Calculated properties

- rutile HfO2 (P42/mnm), (001) surface, 14.6 Å film: HSE06@PBE ionization potential (IP) 6.82 eV
- Zn2BeS2Te (Imm2), neutral Te vacancy, 30-atom cell: HSE06@PBE computed largest gap near EF 2.561 eV, computed E_LUMO − E_HOMO 2.561 eV
- Co4SbAs3S4 (R3): MS2 (remark: doubtful: it includes the strain energy of another functional's geometry) mixing energy relative to CoSbS and CoAsS in the P213 structure 21.10 meV per atom
- Cu2InAlO4 (C2/m): GGA-PBEsol electron band mass 0.53 mₑ
- indium gallium phosphide (In3GaP4) (P-43m): HSE06@PBE computed electronic band gap 1.60 eV; vs experiment: In0.75Ga0.25P (P63mc): band gap = 1.6 eV (nanostructure, 10 K, photoluminescence assigned to band-to-band emission)
- rock-salt HfC (Fm-3m), (110) surface, 6.5 Å film: GGA-PBE (remark: doubtful: it includes the strain energy of another functional's geometry) surface energy 3.73 J/m^2; vs experiment: HfC (phase not stated): mean surface energy = 2.13 J/m² (1723 K, multiphase equilibrium)
- W2SSe3 (C2/m), isolated sheet, 1 layer: r2SCAN+D3(BJ) (remark: doubtful) electron affinity χ 3.54 eV
- intermetallic Be4CuCd (F-43m): PBE+D3(BJ) (remark: doubtful) electronic density of states near the Fermi level (within about 0.4 eV) 0.146 states/eV per atom
- NiTeSe (P3m1), neutral Se vacancy, 27-atom cell, from the pure elements: GGA-PBEsol ΔEf 1.43 eV
- rhombohedral Al4C3, (11-20) surface plane, 6.7 Å film: GGA-PBE surface energy 1.78 J/m^2
- molybdenum phosphide (MoP2) (Cmc21): GGA-PBEsol volume per atom 14.4 Å³/atom
- Al2B4P3N3 (C2): r²SCAN average nearest-neighbor distance around N (CN = 2) 1.562 Å, average nearest-neighbor distance around P (CN = 2) 1.955 Å
- intermetallic WMo (Cmmm), (010) surface plane, 8.9 Å film: PET-OMat-S (machine-learned potential) surface energy 3.01 J/m^2
- Ba2ZnAsBi (Ima2): GGA-PBE volume per atom 34.8 Å³/atom
- BiSbSeTe2 (R3m): SevenNet-0+D3(BJ) (machine-learned potential) lowest zone-center optical phonon frequency (negative if imaginary) 38.96 cm-1
- intermetallic TaTiRu2 (P4/mmm): PET-OMat-S (machine-learned potential) volume per atom 15.3 Å³/atom
- tantalum tungsten sulfide (TaWS4) (P-6m2), Sb at the W position, 1 in 4: SCAN (remark: doubtful: it includes the strain energy of another functional's geometry) substitution energy 4.73 eV
- MgS2 (R-3m), (11-20) surface, 4.0 Å film: r²SCAN ionization potential (IP) 5.91 eV
- intermetallic FePd (P63/mmc), (10-10) surface plane, 6.9 Å film: GGA-PBEsol ⟨dNN⟩ 2.544 Å, z_max − z_min of the slab's atomic positions 5.647 Å, shortest interatomic distance 2.452 Å
- hafnium tin oxide (HfSnO4) (Cmmm): r²SCAN ΔHf -2.81 eV/atom
- Pb2SeTe (R-3m), (11-20) surface, 8.9 Å film: GGA-PBEsol electron affinity χ 3.86 eV
- niobium tungsten molybdenum sulfide (NbW2MoS8) (P-6m2), neutral Nb interstitial, 36-atom cell: GFN1-xTB (tight binding) electronic density of states near the Fermi level (within about 0.4 eV) 0.453 states/eV per atom
- LiAu3 (Pm-3m), (111) surface, 4.6 Å film: MS2 (remark: doubtful) electronic density of states near the Fermi level (within about 0.2 eV) 0.200 states/eV per atom
- rutile GeO2 (P42/mnm), (001) surface, 5.8 Å film: PBEsol+D3(BJ) electron affinity χ 5.70 eV
- hafnium tin sulfide (HfSnS4) (I41/a), (110) surface plane, 4.4 Å film: PBE0@PBE computed smallest valence-to-conduction band gap at the same k-point 2.958 eV
- GeP (C2/m), isolated sheet, 2 layers: revPBE+D3(BJ) (remark: doubtful: the k-mesh, or the interpolation on it, may be too coarse) electron affinity χ 4.30 eV
- hexagonal CoBaO3, neutral O vacancy, 30-atom cell, from the pure elements: r²SCAN ΔEf 2.14 eV
- 1T-SnSe2: r2SCAN+rVV10 (remark: doubtful: it includes the strain energy of another functional's geometry) ΔHf -0.43 eV/atom; vs experiment: formation enthalpy = -124.7 kJ/mol, or -0.4308 eV/atom (298 K)
- intermetallic DyGa2 (P6/mmm), (11-20) surface plane, 4.3 Å film: GGA-PBE surface energy 0.95 J/m^2
- GeSnO4 (Pmn21), neutral O vacancy (next to 3 Ge), 24-atom cell: HSE06@PBE computed largest gap near EF 1.074 eV, computed E_LUMO − E_HOMO 1.074 eV
- strontium magnesium selenide (SrMg3Se4) (Pm-3m): rev-vdW-DF2 volume per atom 24.4 Å³/atom
- gadolinium vanadium oxide (GdVO4) (I41/amd), (110) surface plane, 5.1 Å film: LAK (remark: doubtful: it includes the strain energy of another functional's geometry) surface energy 0.93 J/m^2